At the DFT (PBEsol) level, TiTaN2 (Imm2) (+3% biaxial strain in the (010) plane) shows an atomic volume of 10.7 Å^3/atom.
According to r2SCAN+rVV10, boron nitride (BN) (P-6m2) has an atomic volume of 8.7 Å^3/atom. In experiments on BN (F-43m), the volume is 5.91 Å³/atom (diffraction).
According to DFT (PBEsol), Ti4HfC2N3 (R3m) (+1% biaxial strain in the (0001) plane) has a theoretical energy gap of 0.00 eV.
According to r2SCAN meta-GGA, GeSb2SeTe3 (Imm2) has a ΔEf of -0.06 eV/atom.
According to rev-vdW-DF2, GeBiSbTe4 (R3m) (+1.6% uniaxial strain along [1-100]) has an average transverse strain of -0.543 %.
At the PBE+D3(BJ) level, AgAsS2 (R-3m) shows a ΔEf of -0.18 eV/atom.
At the PBE+U level, Sn2AlCuO6 (R3) (remark: doubtful) shows a density of states within about 0.2 eV of the Fermi energy of 0.056 states/eV per atom.
According to DFT (PBEsol), SbTiNbO6 (P-1) (-0.5% biaxial strain in the (001) plane) has a direction-averaged hole mass mh (harmonic mean) of 0.948 m_0, an E(ε) − E(0) of 0.535 meV atom⁻¹ and a direction-averaged in-plane stress σip (positive for tension) of -1.126 GPa.
At the DFT (PBE) level, VZrHfN3 (P-3m1) (P-3m1 order with 0% unlike pairs) shows a density of states within about 0.4 eV of the Fermi energy of 0.541 states/eV per atom.
According to DFT (PBEsol), IrCo2 (P-3m1) (at 5 GPa) (remark: not the ground state) has an atomic volume of 11.7 Å^3/atom.
At the DFT-LDA level, Al3Ga3Sb4As2 (Pmm2) shows a ΔEf of -0.18 eV/atom.
According to DFT (PBE), In3CuAg2Au9 (P3m1) (at 6 GPa) has a ΔV/V0 of -5.534 %.
According to DFT (PBEsol), InScLu2N4 (I-4m2) (-1.5% biaxial strain in the (110) plane) has a strain along the (110) plane normal of 0.894 %.
At the DFT (PBEsol) level, SnPbCl4 (C2/m) shows an electron effective mass of 0.78 m_0.
At the DFT (PBEsol) level, rock-salt CaTe (Fm-3m) (-1% uniaxial strain along [001]) shows an E(ε) − E(0) of 0.963 meV atom⁻¹ and a uniaxial tensile stress (negative in compression) of -0.961 GPa.
According to PBE0, caesium hexafluoromanganate(IV) (Cs2MnF6) (Fm-3m) has a theoretical energy gap of 6.16 eV.